{"compound": "NaBe₂Ge₂", "space_group": "P4/nmm", "system": "lattice parameters set to CaBe₂Ge₂ values", "method": "SCAN", "computed band gap [eV]": 0.00}
{"compound": "MgHgHF₃", "space_group": "Cmcm", "method": "DFT (PBEsol)", "energy of formation [eV per atom]": -1.84}
{"compound": "Ta₃Cr₃C₄", "space_group": "P3m1", "method": "DFT (PBE)", "density of states within about 0.4 eV of the Fermi level [states/eV per atom]": 0.638, "spin polarisation near the Fermi level [%]": 21.25, "largest spin moment on one atom [μB]": 1.553}
{"compound": "Mn₂AlC₂", "space_group": "Cmmm", "system": "lattice parameters set to Mn₂AlB₂ values", "method": "DFT (r2SCAN)", "density of states within about 0.2 eV of the Fermi level [states/eV per atom]": 0.388, "spin polarisation near the Fermi level [%]": -11.53, "largest spin moment on one atom [μB]": 1.894}
{"compound": "Au4Al5Ga3", "space_group": "P-43m", "method": "SCAN", "density of states within about 0.4 eV of the Fermi level [states/eV per atom]": 0.306}
{"compound": "SbBiO₄", "space_group": "Cmcm", "system": "lattice parameters set to ReBiO₄ values", "method": "DFT-LDA", "computed band gap [eV]": 1.99}
{"compound": "zinc-blende CuCl", "space_group": "F-43m", "method": "DFT-LDA", "computed smallest direct gap [eV]": 0.515, "lab value": "band gap = 3.4 eV (4 K)"}
{"compound": "YAlO₃", "space_group": "R32", "system": "under biaxial strain of +2% in the (0001) plane", "method": "HSE06@PBE", "computed smallest direct gap [eV]": 5.573}
{"compound": "MnCoPtNi5", "space_group": "Pmmm", "system": "-1% biaxial strain in the (001) plane", "method": "DFT (PBE)", "lattice constant a [Å]": 3.614, "lattice constant b [Å]": 5.036, "lattice constant c [Å]": 5.145, "density [g/cm³]": 10.68, "mean distance to the nearest neighbour [Å]": 2.508, "shortest distance from Ni to its first shell of neighbours [Å]": 2.499}
{"compound": "SiGe3", "space_group": "R3m", "method": "DFT (PBE)", "computed band gap [eV]": 0.20}
{"compound": "TiBiFe2O6", "space_group": "R3", "system": "at 6 GPa", "method": "DFT (PBE)", "change in volume [%]": -3.955}
{"compound": "rock-salt ScP", "space_group": "Fm-3m", "method": "DFT (PBE)", "density of states within about 0.2 eV of the Fermi level [states/eV per atom]": 0.128}
{"compound": "Co₅Ni₂SiGe₃", "space_group": "P6̄m2", "method": "PET-OMat-S (machine-learned potential)", "elastic constant C44 [GPa]": 54.44, "Poisson's ratio (Hill average)": 0.348, "longitudinal speed of sound in a polycrystal [km/s]": 5.477, "transverse speed of sound in a polycrystal [km/s]": 2.646, "elastic Debye temperature [K]": 386.1}
{"compound": "PtSnWSe₆", "space_group": "P3m1", "system": "under an applied pressure of 0.5 GPa", "method": "r²SCAN+rVV10", "density of states within about 0.2 eV of the Fermi level [states/eV per atom]": 0.179}
{"compound": "TiTa₂Nb₂N₅", "space_group": "R3m", "method": "PET-OMat-S (machine-learned potential)", "bulk modulus [GPa]": 275}
{"compound": "YTaO4", "space_group": "P-4m2", "system": "at 3 GPa", "method": "HSE06@PBE", "computed band gap [eV]": 4.34, "lab value": "YTaO4 (phase not stated) at ambient pressure: optical gap = 5.0 eV (luminescence excitation spectrum)"}